First-principles data

| compound | symmetry | system | expt. | theory | remark | result |
|---|---|---|---|---|---|---|
| W | Im-3m | - | volume = 15.85 Å³/atom (298 K, diffraction) | DFT-PBEsol | - | average volume per atom 15.7 Å³/atom |
| HfWO5 | Pm | +1.5% biaxial strain in the (100) plane | - | CHGNet 0.3.0 (machine-learned potential) | - | ΔE vs. the undeformed cell 5.274 meV per atom; average in-plane stress (tensile positive) 4.116 GPa |
| Ti$_3$Hf | P4/mmm | strained +6.75% in shear between [110] and [001] | - | DFT (r2SCAN) | without LO-TO splitting | top zone-centre optical mode 227 1/cm |
| CuAgCl2 | P4/mmm | - | - | PET-MAD-S 1.6 (machine-learned potential) | - | elastic stiffness coefficient c$_{44}$ 3.56 GPa; ν$_H$ 0.451; longitudinal sound velocity v$_l$ (polycrystalline) 3.388 km/s; isotropic aggregate V$_S$ 1.014 km/s; Debye temperature (elastic) 128.7 K |
| Ga$_3$N$_2$P | P6$_3$mc | - | - | DFT-PBEsol | - | lattice parameter a 3.384 angstrom; unit cell dimension c 16.93 angstrom; mass density 5.307 g/cm3; mean NN distance 2.013 angstrom |
| InScN$_2$ | R$\bar{3}$m | -1.2% biaxial strain parallel to (0001) | - | PET-OMat-S (machine-learned potential) | - | lowest optical phonon frequency at Γ (imaginary shown as negative) 134.6 1/cm |
| MnGeCl$_6$ | R3 | - | - | rev-vdW-DF2 | - | largest local magnetic moment (spin contribution) 4.369 μB |
| tetragonal TiBaO$_3$ | P4mm | P = 4 GPa | TiBaO3 (P4mm) at ambient pressure: highest zone-centre phonon = 515 cm⁻¹ (single crystal, Raman) | rigid-ion Morse (force field) | doubtful; without LO-TO splitting | top zone-centre optical mode 664 1/cm |
| SnZr$_2$Hf$_2$S$_{10}$ | P$\bar{3}$m1 | - | - | PET-OMAD-S+D3(BJ) (machine-learned potential) | - | formation energy from the elements -1.48 eV per atom |
| TiBr$_4$ | C2/c | under biaxial strain of +2.4% in the (001) plane, other dimensions fixed | - | r2SCAN+D3(BJ) | - | average electron effective mass 4.62 mₑ |
| CdMgC$_{12}$ | P6/mmm | P = 15 GPa | - | DFT-PBEsol | - | change in cell volume -19.86 % |
| Be$_2$Cd$_2$S$_3$Te | P3m1 | - | - | DFT (LDA) | - | average volume per atom 20.5 Å³/atom |